Simulation summary

GaAlNP [P3m1] was studied in SevenNet-l3i5 (machine-learned potential), where its formation energy equals -0.48 eV per atom.
ZrMoN₂ [P-6m2] was studied in LDA (remark: doubtful: it includes the strain energy of another functional's geometry), where its formation energy equals -1.54 eV per atom.
CdBiS₂Cl [Pnma] was studied in MACE-MPA-0+D3(BJ) (machine-learned potential), where its formation energy equals -0.81 eV per atom.
Within r2SCAN, Li2Mg [I4/mmm] (remark: doubtful: it includes the strain energy of another functional's geometry) is found to have a formation energy of -0.03 eV per atom.
Within PBE+D3(BJ), a 2D sheet of hexagonal GaTe (thickness 1 layer) is found to have a formation energy of -0.24 eV per atom.
Within PBE, CdCrTe2 [R3m] (remark: doubtful: it includes the strain energy of another functional's geometry) is found to have a formation energy of -0.19 eV per atom.
In experiments on PdSi (Pnma), the formation enthalpy is -54 kJ/mol. PdSi [P2₁3] was studied in revPBE (remark: doubtful: it includes the strain energy of another functional's geometry), where its formation energy equals -0.35 eV per atom.
Nb₂FeNiS₂ [Pm] was studied in WC (remark: doubtful: it includes the strain energy of another functional's geometry), where its formation energy equals -0.51 eV per atom.
When MgSiO3 (Pbca) is measured, the formation enthalpy is -1546 kJ/mol (298.15 K, critical evaluation of calorimetric and phase-equilibrium data). Within RPBE, MgSiO3 [C2/m] is found to have a formation energy of -2.56 eV per atom.
Within PBEsol, SnPbGe₂Si₂₀ [P1] is found to have a formation energy of 0.09 eV per atom.
In2GaAl2AsSb4 [C2] was studied in PET-OMAD-S (machine-learned potential), where its formation energy equals -0.12 eV per atom.
TiGeN2O [Cc] was studied in revPBE (remark: doubtful: it includes the strain energy of another functional's geometry), where its formation energy equals -0.99 eV per atom.
Within PBE, a sheet of WMo3O12 [Amm2] (1 layer) (remark: doubtful: it includes the strain energy of another functional's geometry) is found to have a formation energy of -1.90 eV per atom.
Within PBE+D4, anti-Ruddlesden-Popper Sr4Sb2O [I4/mmm] (remark: doubtful: it includes the strain energy of another functional's geometry) is found to have a formation energy of -1.55 eV per atom.
Ru₂CoSn [Fm-3m] was studied in r2SCAN (remark: doubtful: it includes the strain energy of another functional's geometry), where its formation energy equals 0.10 eV per atom.
GaAl5As2P4 [Cm] was studied in PBE, where its formation energy equals -0.27 eV per atom.
InAl₂P₂As [Imm2] was studied in PET-OMat-S (machine-learned potential), where its formation energy equals -0.46 eV per atom.
Within PET-OMat-S (machine-learned potential), Ge₂Si₅C₅ [Cm] is found to have a formation energy of 0.54 eV per atom.
Experiment gives ZrS2 (hexagonal, P-3m1) a formation enthalpy of -577.4 kJ/mol (298 K). Within PBEsol, ZrS₂ [P2₁/c] is found to have a formation energy of -1.57 eV per atom.
Li4Sc2BiSbS8 [P-1] was studied in vdW-DF, where its formation energy equals -1.44 eV per atom.
Within MACE-MPA-0+D3(BJ) (machine-learned potential), ThSe₃ [P2₁/m] (remark: doubtful) is found to have a formation energy of -1.39 eV per atom.
Within LDA, TaCu [R-3m] (remark: doubtful: it includes the strain energy of another functional's geometry) is found to have a formation energy of 0.33 eV per atom.
Within r2SCAN, KYF₂I₂ [R3m] (remark: doubtful: it includes the strain energy of another functional's geometry) is found to have a formation energy of -2.65 eV per atom.
Ca₄SiGe [P4/mmm] was studied in SevenNet-0+D3(BJ) (machine-learned potential), where its formation energy equals -0.55 eV per atom.
Within rVV10, a 2D sheet of GeBiInTe₄ [R3m] (thickness 1 layer) is found to have a formation energy of -0.12 eV per atom.
Within PBEsol, Y₃TiO₆ [R3] (remark: doubtful: it includes the strain energy of another functional's geometry) is found to have a formation energy of -3.42 eV per atom.
Within PET-OMAD-S (machine-learned potential), NbSe₂ [P6₃/mmc] (remark: doubtful: it includes the strain energy of another functional's geometry) is found to have a formation energy of -0.88 eV per atom.
Mn₃Fe₃Sb₂P [P-6] was studied in r2SCAN, where its formation energy equals -0.07 eV per atom.
Within MACE-MPA-0 (machine-learned potential), Ti₃W₃Ir₂ [Pmm2] is found to have a formation energy of -0.43 eV per atom.
Within r2SCAN, Hf₂Ti₃CN₄ [R-3m] is found to have a formation energy of -1.79 eV per atom.
Zr₄CN [Cmmm] was studied in PBE (remark: doubtful: it includes the strain energy of another functional's geometry), where its formation energy equals -0.96 eV per atom.
MgCo₃O₄ [C2/m] was studied in PBEsol (remark: not the ground state), where its formation energy equals -1.13 eV per atom.